formula  space group  system  observed  functional  remark  result
cubic Li2 Pb1  Fd-3m  -  -  PET-OMat-S (machine-learned potential)  -  E_f -0.17 eV/atom
tetragonal Mn1 O3 Zn1  I4/mcm  -  -  SCAN  -  largest on-site spin moment 2.559 Bohr magnetons
2H-MoTe2  P63/mmc  +1% uniaxial strain parallel to [11-20]  MoTe2 (P63/mmc): band gap 1.04 eV (unstrained, layered flake in photodetector)  GLLB-SC  -  calculated band gap 1.21 eV
cubic BaSnO3  -  input structure in space group R3m  -  MACE-MPA-0 (machine-learned potential)  -  E_f -2.33 eV/atom
rhombohedral ordered Pb3P0.5As1.5  R-3m  biaxially strained by +1.5% in the (0001) plane  -  DFT-PBE  doubtful: the k-mesh, or the interpolation on it, may be too coarse  density of states at the Fermi level 0.165 states/eV per atom
cubic Co1 Cr2 Ga1  Fm-3m  -  -  DFT-PBE  -  spin polarisation near the Fermi level 60.68 %
orthorhombic ordered W0.25Mo0.75Te2  Pmm2  -  -  r2SCAN+rVV10  doubtful  reciprocal of the direction-averaged inverse hole effective mass 1.358 m_0
MnP-type NiSi  Pnma  -0.8% biaxial strain in the (001) plane  unstrained NiSi (Pnma): volume 12.09 Å³/atom (diffraction)  PET-OMat-S (machine-learned potential)  doubtful: it relaxed to a cell whose proportions differ from the given one's by over 8%  atomic volume 12.0 Å³ per atom
modified-fluorite RuO2  -  -  RuO2 (P42/mnm): formation enthalpy -305.1 kJ/mol, or -1.054 eV/atom (298 K, Kubaschewski thermochemical tables)  WC  doubtful: it includes the strain energy of another functional's geometry  E_f -1.06 eV/atom
Mn6InGaC2  Fm-3m  no spin  -  DFT (LDA)  -  density of states within about 0.2 eV of the Fermi energy 1.839 states/eV per atom
rhombohedral ordered In0.5Al0.5N  R-3m  -  -  DFT-PBE  -  atomic volume 10.7 Å³ per atom
MoWTe4  -  sheet, -1.5% biaxial strain in its plane  -  DFT (LDA)  -  mean nearest-neighbour distance 2.688 angstrom; thickness between the outermost atoms 3.650 angstrom; shortest bond length from W to its first coordination sphere 2.691 angstrom; maximum first-shell W–neighbour separation r_max 2.693 angstrom
monoclinic C7 Hf2 Ta4 W1  Cm  -  -  WC  doubtful: it includes the strain energy of another functional's geometry  E_f -0.74 eV/atom
tetragonal Co2 Ga2 Hf1  I4/mmm  +2% uniaxial strain parallel to [001]  -  DFT-PBEsol  -  atomic volume 14.2 Å³ per atom
tetragonal Ga6 Li1 Pd1  P4/mmm  -  -  DFT-PBE  -  E_f -0.24 eV/atom
cubic Al1 N1  F-43m  +2.4% strain along [111], no Poisson relaxation  -  MACE-MPA-0 (machine-learned potential)  -  energy relative to the unstrained structure 7.915 meV per atom; uniaxial stress (tension positive) 9.792 GPa
rhombohedral Co1 Ni1 O6 Sr3  R-3c  -  -  DFT-r2SCAN  -  largest on-site spin moment 1.710 Bohr magnetons
rocksalt AgF  Fm-3m  -  zone-centre TO phonon 5.1 THz (NaCl structure)  MACE-MPA-0 (machine-learned potential)  without LO-TO splitting  highest Γ-point phonon frequency 159 cm^-1
NbTi3Si4  Pm  -  -  PET-MAD-S 1.6 (machine-learned potential)  -  lowest optical-branch frequency at the BZ center (negative for an imaginary mode) 159.8 cm^-1
zinc-blende SiGe  F-43m  -  -  DFT-r2SCAN  -  E_f 0.02 eV/atom
orthorhombic Pb3 Se2 Te1  Immm  -2.4% uniaxial strain parallel to [010]  -  GLLB-SC  -  reciprocal of the direction-averaged inverse hole effective mass 0.139 m_0
hexagonal ordered W0.5Mo0.5Se2  P-6m2  biaxially strained by +1.5% in the (0001) plane  -  PET-OMat-S+D3(BJ) (machine-learned potential)  without LO-TO splitting  highest Γ-point phonon frequency 342 cm^-1
monoclinic ordered Sn0.25Si0.75O2  C2  -  -  DFT-PBEsol  -  modulus of rigidity (Hill average) 22.55 GPa; VRH Young's modulus 38.72 GPa
hexagonal Al1 Ga1 In2 O6  P-6m2  biaxially strained by +1% in the (0001) plane  -  DFT-PBEsol  -  atomic volume 11.6 Å³ per atom